Calculated properties

We ran AM05 on Hf2Se in P63/mmc, #194 and found that its formation energy is -0.85 eV per atom.

We ran PBEsol on Ag12NiIn3 in P4/mmm (-1.2% uniaxial strain along [001]) and found that its calculated band gap is 0.00 eV.

When Y3FeIn5 in P-62m is calculated with PBEsol (remark: not the ground state), the bulk modulus is 75 GPa.

We ran HSE12 on δ-Al3Ni2 (+1.5% shear, axes [1-100] and [0001]) and found that its density of states within about 0.2 eV of the Fermi level is 0.186 states/eV per atom.

We ran PET-MAD-S 1.6+D3(BJ) (machine-learned potential) on C6Al2Cl10N2Se4 in P-1 and found that its formation energy is -0.60 eV per atom.

When ilmenite MgTiO3 (-3% axial strain in the [0001] direction) is calculated with rigid-ion Morse (force field), the volume is 10.4 Å³ per atom. When unstrained MgTiO3 (R-3) is measured, the volume is 10.25 Å³/atom (diffraction).

When ZrMoSnS6 in P3m1, #156 is calculated with PBEsol+DMFT, the calculated band gap is 0.00 eV.

When SrSn3Ti4O12 in Amm2, #38 (-0.5% axial strain in the [010] direction) is calculated with PET-OMat-S (machine-learned potential), the volume is 14.1 Å³ per atom.

When CaIn3 in Pm-3m, #221 is calculated with MACE-MPA-0 (machine-learned potential), the bulk modulus is 30 GPa.

When LaFe2Ge in P63/mmc, #194 is calculated with HSE06, the density of states within about 0.2 eV of the Fermi level is 0.545 states/eV per atom, the spin polarisation near the Fermi level is -55.07 % and the largest spin moment on one atom is 2.598 μB.

When Ba3SrGe2O6 in P-3m1 is calculated with PBEsol, the bulk modulus is 68 GPa.

When Pb5Si10C in P3m1 (on the lattice of Sn5Si10C) is calculated with vdW-DF2, the density of states within about 0.4 eV of the Fermi level is 0.289 states/eV per atom.

We ran HSE06 on Zr3Sn in P63/mmc, #194 and found that its volume is 22.2 Å³ per atom. Experiment gives Zr3Sn (Pm-3n) a volume of 22.31 Å³/atom (diffraction).

We ran r²SCAN on Mg2SnSiN4 in I-4, #82 (-1.5% biaxial strain parallel to (001)) and found that its volume is 12.0 Å³ per atom.

When CaHOBr in P63mc, #186 is calculated with MACE-MPA-0 (machine-learned potential), the shear modulus (Hill average) is 18.21 GPa, the Young's modulus (Hill average) is 48.14 GPa, the elastic constant C11 is 78.18 GPa, the elastic constant C12 is 31.55 GPa, the elastic constant C13 is 29.98 GPa and the elastic constant C33 is 67.01 GPa.

When Cd5SSe4 in I4/m, #87 is calculated with PET-OMat-S (machine-learned potential) (remark: without LO-TO splitting), the highest zone-center phonon is 188 cm⁻¹.

We ran LDA on Bi2SbSe4 in Imma and found that its calculated band gap is 0.00 eV.

When an atomically thin sheet of In2Si2P3Br3 is calculated with LDA (remark: doubtful), the ionization energy is 5.89 eV.

We ran SevenNet-0 (machine-learned potential) on InAlSe2 in R-3m and found that its formation energy is -0.61 eV per atom.

We ran PBEsol on UPdGa in P-62m, #189 and found that its density of states within about 0.2 eV of the Fermi level is 1.822 states/eV per atom, its spin polarisation near the Fermi level is 69.32 % and its largest spin moment on one atom is 1.822 μB.

When BaLi4Sb2 in R-3m, #166 is calculated with N12 (remark: doubtful: the gap is so narrow that the bands may be inverted), the hole mass (harmonic mean over directions) is 0.279 m_e.

When SnC2N2Se2 in P-1, #2 is calculated with DD-r2SCANH, the calculated band gap is 3.30 eV.

When Mg4La4BiP3O2 in Amm2, #38 is calculated with r2SCAN+D3(BJ)-ATM, the formation energy is -1.63 eV per atom.

When hexagonal Tb2O3 is calculated with HSE06, the largest spin moment on one atom is 5.886 μB.